First-principles data

At the r2SCAN+D3(BJ) level, monoclinic Nb₃TeSe₈ (C2/m, No. 12) shows a volumetric mass density of 6.138 g/cm3, an average nearest-neighbor distance of 2.607 Å, an a of 12.13 Å, a b-axis length of 7.399 Å, a c lattice constant of 6.258 Å and a cell angle beta (conventional cell) of 90.35 deg.
At the HSE03 level, orthorhombic Rb₃CuI₂ (Immm, No. 71) shows a speed of sound (shear waves, polycrystal) of 1.207 km/s and an elastic Debye temperature θD of 108.2 K.
At the DFT-r2SCAN level, scheelite-type LuVO₄ shows a second-order elastic constant C33 of 243.5 GPa, a second-order elastic constant C44 of 61.28 GPa, a VRH Poisson's ratio of 0.322, a polycrystalline P-wave velocity of 6.005 km/s, a speed of sound (shear waves, polycrystal) of 3.077 km/s and an elastic Debye temperature θD of 456.2 K.
According to rVV10, hexagonal CsScS₂ (P6₃/mmc, No. 194) has a lowest optical-branch frequency at the BZ center (negative for an imaginary mode) of 49.61 cm-1.
According to DFT-r2SCAN, tetragonal Au₂Cu (I4/mmm, No. 139) has an in-plane ρλ product of 8.340 10⁻¹⁶ Ω m² and a ρλ figure of merit for c-axis transport of 9.466 10⁻¹⁶ Ω m².
At the DFT-PBEsol level, rhombohedral Cs₃Au₃P₂ (R3̄m, No. 166) (+2.25% [112̄0] uniaxial strain) shows a lowest optical-branch frequency at the BZ center (negative for an imaginary mode) of 31.40 cm-1.
At the PET-OMAD-S (machine-learned potential) level, trigonal SrMg₂SbBi (P3m1, No. 156) shows a second-order elastic constant C44 of 26.49 GPa, a VRH Poisson's ratio of 0.239, a polycrystalline P-wave velocity of 3.597 km/s, a speed of sound (shear waves, polycrystal) of 2.107 km/s and an elastic Debye temperature θD of 222.8 K.
At the DFT-PBEsol level, SnAs (P63/mmc) (remark: without LO-TO splitting) shows a highest-frequency Γ mode without LO–TO splitting of 181 cm-1.
According to DFT-PBEsol, Sr2CuO2Cl (R-3m) has a total (electronic + ionic) dielectric constant of 8.
According to rev-vdW-DF2, orthorhombic TiNiGe (Pnma, No. 62) (biaxially strained by +0.75% in the (001) plane) has an elastic strain energy of 1.188 meV atom⁻¹ and a direction-averaged in-plane stress σip (positive for tension) of 1.935 GPa.
At the DFT-HSE06 level, trigonal LaCaCu₂Ga₂ (P3̄m1, No. 164) (remark: doubtful: it includes the strain energy of another functional's geometry) shows a heat of formation of -0.4 eV atom⁻¹.
According to DFT-PBEsol, 2H-Ag (biaxially strained by -1% in the (112̄0) plane) has a density of states N(E) averaged over approximately EF ± 0.2 eV of 0.279 states/eV per atom, an average vF of 13.38 10⁵ m/s, an elastic strain energy of 1.295 meV atom⁻¹ and a direction-averaged in-plane stress σip (positive for tension) of -1.400 GPa.
Experimentally, ZrSiO4 (I41/amd) has a volume of 10.93 Å³/atom (diffraction). At the rigid-ion Morse (force field) level, hexagonal ZrSiO₄ (P6₃mc, No. 186) shows a volume per atom of 24 Å³/atom.
According to optB88-vdW, hexagonal MoPt (P6̄m2, No. 187) has a lowest optical-branch frequency at the BZ center (negative for an imaginary mode) of 142.2 cm-1.
According to rVV10, rhombohedral Y₂ZnCo₃ (R3̄m, No. 166) has a density of states N(E) averaged over approximately EF ± 0.2 eV of 1.218 states/eV per atom, a spin polarization around the Fermi energy of -46.94 % and a maximum spin magnetic moment on a single atom of 1.012 μ_B.
At the DFT-r2SCAN level, CaSc2ZrO6 (R3) (at 2.5 GPa) shows a volume per atom of 12 Å³/atom.